First-principles data

PET-MAD-S 1.6+D3(BJ) (machine-learned potential) run on rhombohedral BiSbSeTe₂ (space group R3m) finished: elastic stiffness coefficient c44 = 20.74 GPa
MACE-MPA-0 (machine-learned potential) run on rhombohedral NiFeInO₄ (space group R3m) finished: elastic stiffness coefficient c44 = 67.41 GPa, ν (Hill average) = 0.340, longitudinal acoustic velocity (polycrystalline average) = 6.043 km s⁻¹, S-wave velocity of the polycrystalline material = 2.979 km s⁻¹, Debye temperature ΘD from the average sound velocity = 431.1 K
PET-MAD-S 1.6 (machine-learned potential) run on InBPSb (space group P3m1) finished: elastic stiffness coefficient c44 = 27.91 GPa, ν (Hill average) = 0.268, empirical-model Hv = 6.356 GPa, longitudinal acoustic velocity (polycrystalline average) = 4.998 km s⁻¹, S-wave velocity of the polycrystalline material = 2.814 km s⁻¹, Debye temperature ΘD from the average sound velocity = 334.0 K
SevenNet-0 (machine-learned potential) run on rhombohedral Ni₃Co₃Fe₂ (space group R3̄m) finished: elastic stiffness coefficient c44 = 39.45 GPa
PBE run on Y3TlZnP4 (space group P-43m) finished: elastic stiffness coefficient c44 = 6.81 GPa
LDA run on rock-salt zirconium nitride (space group Fm3̄m) finished: elastic stiffness coefficient c44 = 129.7 GPa, ν (Hill average) = 0.250, longitudinal acoustic velocity (polycrystalline average) = 8.211 km s⁻¹, S-wave velocity of the polycrystalline material = 4.740 km s⁻¹, Debye temperature ΘD from the average sound velocity = 694.5 K; vs experimental value: C44 138 GPa (295 K, neutron scattering), Poisson's ratio 0.25, Debye temperature 515 K (B1, calorimetric, computed per mole of metal atoms only, low-temperature specific heat)
MACE-MPA-0 (machine-learned potential) run on trigonal CuCdMgO₃ (space group P3m1) finished: elastic stiffness coefficient c44 = 16.92 GPa
PET-OMat-S (machine-learned potential) run on tetragonal ordered InAs₀.₅Sb₀.₅ (space group P4̄m2) finished: elastic stiffness coefficient c44 = 28.08 GPa, ν (Hill average) = 0.294, empirical-model Hv = 3.165 GPa, longitudinal acoustic velocity (polycrystalline average) = 3.663 km s⁻¹, S-wave velocity of the polycrystalline material = 1.978 km s⁻¹, Debye temperature ΘD from the average sound velocity = 204.9 K
PET-MAD-S 1.6 (machine-learned potential) run on tetragonal ordered W₀.₇₅Mo₀.₂₅O₃ (space group P4/mmm) finished: elastic stiffness coefficient c44 = 63.64 GPa, ν (Hill average) = 0.273, longitudinal acoustic velocity (polycrystalline average) = 7.656 km s⁻¹, S-wave velocity of the polycrystalline material = 4.277 km s⁻¹, Debye temperature ΘD from the average sound velocity = 593.0 K
MACE-MPA-0 (machine-learned potential) run on wurtzite indium phosphide finished: elastic stiffness coefficient c44 = 26.49 GPa, ν (Hill average) = 0.310, empirical-model Hv = 4.264 GPa, longitudinal acoustic velocity (polycrystalline average) = 4.758 km s⁻¹, S-wave velocity of the polycrystalline material = 2.495 km s⁻¹, Debye temperature ΘD from the average sound velocity = 278.0 K; vs experimental value: InP (F-43m): Poisson's ratio 0.36, microindentation hardness 4.3 GPa (300 K), longitudinal speed of sound 5.13 km/s; InP (zincblende, F-43m): transverse speed of sound 3.103 km/s (300 K, one of two shear modes), Debye temperature 321 K (0 K)
GFN1-xTB (tight binding) run on wurtzite indium nitride (space group P6₃mc) finished: elastic stiffness coefficient c44 = 22.85 GPa, ν (Hill average) = 0.335, empirical-model Hv = 4.313 GPa, longitudinal acoustic velocity (polycrystalline average) = 4.326 km s⁻¹, S-wave velocity of the polycrystalline material = 2.157 km s⁻¹, Debye temperature ΘD from the average sound velocity = 277.9 K; vs experimental value: nanoindentation hardness 8.8 GPa (295 K, nanoindentation on the basal faces), Debye temperature 674 K (300 K); InN (P63mc): C44 55 GPa (film, grazing-incidence inelastic x-ray scattering)
PET-OMat-S (machine-learned potential) run on RuNi2AgAl4 (space group P4/mmm) finished: elastic stiffness coefficient c44 = 87.75 GPa